Computed values

With PET-OMat-S (machine-learned potential), we obtain for HfAlTaN3 (space group P3m1) a cell volume per atom of 10 Å³/atom.
With PBE+D3(BJ), we obtain for wurtzite CdTe (space group P63mc, hexagonal) a cell volume per atom of 35 Å³/atom. In the lab, CdTe (F-43m) shows a volume of 34.01 Å³/atom (diffraction).
Calculations on CuPO2H2 (space group C2/m, monoclinic) with MACE-MPA-0+D3(BJ) (machine-learned potential) yield a cell volume per atom of 12 Å³/atom.
Calculations on Sr2RbCsCl6 (space group Amm2, orthorhombic) (biaxially strained by -1% in the (001) plane) with r²SCAN yield a cell volume per atom of 33 Å³/atom.
With GGA-PBEsol, we obtain for Hf2BiKO6 (space group Pmm2, orthorhombic) (pressurized to 5 GPa) a cell volume per atom of 14 Å³/atom.
Calculations on AlGa2SbAs2 (space group P3m1, trigonal) (ε_[11-20] = -3%, uniaxial) with GGA-PBEsol yield a cell volume per atom of 25 Å³/atom.
With GGA-PBEsol, we obtain for α-PbCsBr3 (ε_[111] = +1.6%, uniaxial) a cell volume per atom of 42 Å³/atom. Experimentally, unstrained PbCsBr3 (Pm-3m) has a volume of 40.45 Å³/atom (diffraction).
With GGA-PBEsol, we obtain for PbNa2O2 (space group P212121, orthorhombic) a cell volume per atom of 17 Å³/atom.
With r2SCAN+D3(BJ), we obtain for Ga2Sc2YN5 (space group Imm2, orthorhombic) (ε_[001] = -1.6%, uniaxial) a cell volume per atom of 11 Å³/atom.
With r²SCAN, we obtain for MoZr2N3 (space group I4/mmm, tetragonal) a cell volume per atom of 11 Å³/atom.
With PET-OMat-S (machine-learned potential), we obtain for NaLiMn4S8 (space group F-43m) (+0.5% biaxial strain in the (110) plane) a cell volume per atom of 19 Å³/atom.
With GGA-PBEsol, we obtain for Li2TaNbO6 (space group I4mm) (-0.75% biaxial strain in the (001) plane) a cell volume per atom of 12 Å³/atom.
Calculations on Ga2AsSb (space group P-4m2) (at 2 GPa) with PET-OMat-S (machine-learned potential) yield a cell volume per atom of 26 Å³/atom.
With MACE-MPA-0 (machine-learned potential), we obtain for AlBiO3 (space group R32, rhombohedral) a cell volume per atom of 12 Å³/atom.
With MACE-MPA-0+D3(BJ) (machine-learned potential), we obtain for AlGaSc2O6 (space group R3, rhombohedral) a cell volume per atom of 10 Å³/atom.
Calculations on IrCoSi4 (space group R-3m, rhombohedral) with GGA-PBE yield a cell volume per atom of 14 Å³/atom.